Relaxed structures from a DFT study of ZnO (P63mc) with P on 1.39% of the Zn sites (5.9×10²⁰ cm⁻³); periodic array of neutral dopants, at the undoped r2SCAN lattice

They can include metastable forms, forms that only their symmetry keeps from distorting, and reference structures, such as a clean host or a free molecule. Many lattices were held, and may come from another functional.

A doped cell (72 O, 1 P and 71 Zn atoms), relaxed in r2SCAN on the undoped crystal's lattice:
144
Lattice="-9.7064 -5.604 0 -9.7064 5.604 0 0 0 -15.6349" pbc="T T T"
Zn -9.583 -3.689 -15.593
Zn -14.583 -1.079 -15.62
Zn -17.693 -0.851 -15.593
Zn -11.39 -0.933 -15.632
Zn -8.226 -0.882 -15.62
P -1.603 -0.926 -15.592
Zn -6.503 1.81 -15.632
Zn -3.277 1.798 -15.617
Zn -9.788 1.867 -15.617
O -1.446 -0.835 -13.94
O -12.899 -3.755 -13.666
O -6.419 -3.706 -13.692
O -11.312 -0.92 -13.659
O -4.82 -0.907 -13.699
O -12.901 1.883 -13.699
O -9.702 1.915 -13.666
O -6.453 1.872 -13.659
O -9.644 -3.699 -13.639
O -14.526 -0.959 -13.647
O -17.731 -0.898 -13.639
O -8.093 -0.892 -13.647
Zn -3.26 -1.882 -13.089
Zn -6.463 -1.841 -13.062
Zn -14.533 0.927 -13.062
Zn -11.259 -4.569 -13.004
Zn -8.013 -4.626 -13.006
Zn -16.134 -1.875 -12.995
Zn -12.912 -1.872 -13.011
Zn -9.691 -1.827 -12.995
Zn -11.309 0.941 -13.02
Zn -4.839 0.943 -13.02
Zn -8.077 0.962 -13.011
Zn -9.586 3.742 -13.004
O -11.295 -4.672 -11.07
O -6.449 -1.85 -11.082
O -3.186 -1.839 -11.137
O -14.533 0.944 -11.082
O -11.299 0.948 -11.054
O -4.829 0.949 -11.054
O -9.694 3.762 -11.07
O -8.069 -4.658 -11.044
O -16.164 -1.86 -11.032
O -12.917 -1.869 -11.046
O -9.693 -1.86 -11.032
O -8.077 0.956 -11.046
Zn -4.825 -0.929 -10.452
Zn -12.924 1.89 -10.452
Zn -12.917 -3.732 -10.408
Zn -9.679 -3.726 -10.395
Zn -6.441 -3.719 -10.438
Zn -17.772 -0.915 -10.395
Zn -14.536 -0.921 -10.422
Zn -11.309 -0.919 -10.404
Zn -8.066 -0.919 -10.422
Zn -1.598 -0.923 -10.399
Zn -9.69 1.888 -10.408
Zn -6.451 1.874 -10.404
O -6.467 -3.734 -8.466
O -4.841 -0.93 -8.478
O -12.932 1.877 -8.478
O -12.919 -3.737 -8.44
O -9.698 -3.737 -8.426
O -17.792 -0.926 -8.426
O -14.549 -0.939 -8.45
O -11.317 -0.931 -8.434
O -8.088 -0.922 -8.45
O -1.605 -0.926 -8.438
O -9.696 1.888 -8.44
O -6.465 1.872 -8.434
Zn -11.311 -4.666 -7.783
Zn -8.071 -4.66 -7.794
Zn -16.167 -1.862 -7.805
Zn -12.935 -1.867 -7.804
Zn -9.696 -1.862 -7.805
Zn -6.465 -1.864 -7.847
Zn -3.232 -1.866 -7.834
Zn -14.553 0.937 -7.847
Zn -11.314 0.943 -7.831
Zn -8.085 0.94 -7.804
Zn -4.84 0.938 -7.831
Zn -9.696 3.745 -7.783
O -6.492 -1.878 -5.876
O -3.251 -1.877 -5.862
O -14.579 0.921 -5.876
O -11.311 0.925 -5.855
O -4.855 0.95 -5.855
O -8.092 -4.672 -5.811
O -12.951 -1.877 -5.824
O -9.712 -1.882 -5.825
O -8.101 0.93 -5.824
O -1.625 0.923 -5.799
O -9.719 3.736 -5.799
O -6.486 3.738 -5.825
Zn -4.881 -0.932 -5.272
Zn -12.954 1.843 -5.272
Zn -9.708 -3.74 -5.193
Zn -6.459 -3.729 -5.211
Zn -1.652 -0.954 -5.212
Zn -14.569 -0.928 -5.208
Zn -11.33 -0.938 -5.217
Zn -8.088 -0.945 -5.208
Zn -9.715 1.858 -5.195
Zn -6.477 1.864 -5.217
Zn -3.249 1.866 -5.195
Zn -8.093 4.671 -5.193
O -4.913 -0.903 -3.322
O -12.945 1.801 -3.322
O -9.731 -3.768 -3.186
O -6.46 -3.73 -3.234
O -11.337 -0.953 -3.233
O -1.684 -0.972 -3.2
O -14.578 -0.949 -3.231
O -8.111 -0.943 -3.231
O -3.227 1.84 -3.186
O -9.727 1.889 -3.186
O -6.494 1.866 -3.233
O -8.128 4.665 -3.186
Zn -3.328 -1.922 -2.668
Zn -1.627 0.892 -2.654
Zn -9.748 3.749 -2.654
Zn -8.062 -4.654 -2.613
Zn -12.962 -1.87 -2.617
Zn -9.718 -1.873 -2.612
Zn -6.458 -1.862 -2.573
Zn -14.548 0.942 -2.573
Zn -11.356 0.918 -2.632
Zn -8.1 0.918 -2.617
Zn -4.883 0.914 -2.632
Zn -6.481 3.729 -2.612
O -4.026 -2.324 -0.964
O -8.054 -4.65 -0.636
O -12.935 -1.976 -0.628
O -9.802 -1.891 -0.63
O -6.685 -1.832 -0.615
O -14.635 0.73 -0.615
O -11.361 0.94 -0.639
O -4.866 0.899 -0.639
O -8.179 0.994 -0.628
O -6.539 3.665 -0.63
O -1.48 0.651 -0.444
O -9.882 3.997 -0.444
Zn -6.387 -3.688 -0.061
Zn -4.958 -0.98 -0.044
Zn -13.034 1.8 -0.044

A doped cell (72 O, 1 P and 71 Zn atoms), relaxed in r2SCAN on the undoped crystal's lattice:
144
Lattice="-9.7064 -5.604 0 -9.7064 5.604 0 0 0 -15.6349" pbc="T T T"
Zn -9.613 -3.699 -15.608
Zn -17.717 -0.872 -15.608
Zn -4.932 -0.872 -15.608
P -1.618 -0.934 -15.62
Zn -12.927 1.769 -15.608
Zn -9.721 1.769 -15.608
Zn -3.329 1.905 -15.608
O -1.618 -0.934 -14.052
O -9.707 -3.751 -13.673
O -6.469 -3.735 -13.67
O -14.56 -0.934 -13.69
O -11.324 -0.936 -13.67
O -8.089 -0.934 -13.69
O -4.84 -0.927 -13.673
O -12.929 1.876 -13.673
O -9.719 1.876 -13.673
O -6.473 1.869 -13.67
O -3.235 1.853 -13.673
O -8.102 4.677 -13.673
Zn -8.071 -4.66 -12.993
Zn -11.324 -4.563 -12.986
Zn -16.161 -1.869 -13.019
Zn -12.949 -1.853 -13.019
Zn -9.699 -1.853 -13.019
Zn -6.487 -1.869 -13.019
Zn -3.328 -1.922 -12.986
Zn -14.569 0.921 -13.019
Zn -11.324 0.914 -12.993
Zn -8.08 0.921 -13.019
Zn -4.871 0.944 -12.993
Zn -9.614 3.682 -12.986
O -12.942 -1.876 -11.058
O -9.707 -1.876 -11.058
O -6.464 -1.864 -11.058
O -3.216 -1.857 -11.068
O -14.552 0.938 -11.058
O -8.096 0.938 -11.058
O -1.618 0.912 -11.068
O -9.726 3.747 -11.068
O -6.478 3.74 -11.058
O -8.088 -4.669 -11.041
O -11.324 0.933 -11.041
O -4.854 0.935 -11.041
Zn -9.703 -3.737 -10.4
Zn -6.463 -3.732 -10.409
Zn -17.794 -0.931 -10.4
Zn -14.56 -0.934 -10.416
Zn -11.324 -0.943 -10.409
Zn -8.089 -0.934 -10.416
Zn -4.854 -0.931 -10.4
Zn -1.618 -0.934 -10.365
Zn -12.94 1.866 -10.4
Zn -9.709 1.866 -10.4
Zn -6.479 1.872 -10.409
Zn -3.239 1.867 -10.4
O -9.71 -3.739 -8.435
O -6.471 -3.736 -8.438
O -14.56 -0.934 -8.446
O -11.324 -0.933 -8.438
O -8.089 -0.934 -8.446
O -4.848 -0.936 -8.435
O -1.618 -0.934 -8.406
O -12.941 1.873 -8.435
O -9.707 1.873 -8.435
O -6.47 1.868 -8.438
O -3.232 1.865 -8.435
O -8.094 4.668 -8.435
Zn -11.324 -4.66 -7.793
Zn -8.088 -4.67 -7.812
Zn -16.175 -1.867 -7.819
Zn -12.944 -1.867 -7.819
Zn -9.704 -1.867 -7.819
Zn -6.473 -1.867 -7.819
Zn -3.244 -1.873 -7.793
Zn -14.56 0.932 -7.819
Zn -11.324 0.933 -7.812
Zn -8.089 0.932 -7.819
Zn -4.854 0.934 -7.812
Zn -9.698 3.731 -7.793
O -11.324 -4.659 -5.805
O -8.089 -4.67 -5.827
O -16.178 -1.864 -5.836
O -12.945 -1.871 -5.836
O -9.703 -1.871 -5.836
O -6.47 -1.864 -5.836
O -3.245 -1.873 -5.805
O -14.556 0.932 -5.836
O -11.324 0.934 -5.827
O -8.093 0.932 -5.836
O -4.853 0.934 -5.827
O -9.697 3.731 -5.805
Zn -1.618 -0.934 -5.268
Zn -12.955 -3.726 -5.218
Zn -9.693 -3.726 -5.218
Zn -6.464 -3.732 -5.238
Zn -17.78 -0.928 -5.218
Zn -14.56 -0.934 -5.228
Zn -11.324 -0.942 -5.238
Zn -8.089 -0.934 -5.228
Zn -4.868 -0.928 -5.218
Zn -12.944 1.852 -5.218
Zn -9.704 1.852 -5.218
Zn -6.478 1.872 -5.238
O -9.711 -3.742 -3.204
O -6.465 -3.733 -3.249
O -14.56 -0.934 -3.237
O -11.324 -0.94 -3.249
O -8.089 -0.934 -3.237
O -4.846 -0.935 -3.204
O -1.618 -0.934 -3.239
O -12.939 1.875 -3.204
O -9.71 1.875 -3.204
O -6.477 1.871 -3.249
O -3.231 1.862 -3.204
O -8.096 4.669 -3.204
Zn -3.232 -1.866 -2.743
Zn -1.618 0.93 -2.743
Zn -9.71 3.738 -2.743
Zn -8.069 -4.659 -2.643
Zn -12.941 -1.856 -2.636
Zn -9.707 -1.856 -2.636
Zn -6.481 -1.875 -2.636
Zn -14.57 0.929 -2.636
Zn -11.324 0.911 -2.643
Zn -8.078 0.929 -2.636
Zn -4.873 0.945 -2.643
Zn -6.461 3.729 -2.636
O -8.089 -4.67 -0.652
O -11.324 0.935 -0.652
O -4.853 0.934 -0.652
O -12.93 -1.893 -0.645
O -9.719 -1.893 -0.645
O -6.443 -1.866 -0.645
O -14.544 0.957 -0.645
O -8.104 0.957 -0.645
O -6.499 3.738 -0.645
O -2.9 -1.674 -0.502
O -1.618 0.546 -0.502
O -10.042 3.93 -0.502
Zn -6.456 -3.728 -0.001
Zn -11.324 -0.951 -0.001
Zn -14.56 -0.934 -0.028
Zn -8.089 -0.934 -0.028
Zn -6.485 1.876 -0.001
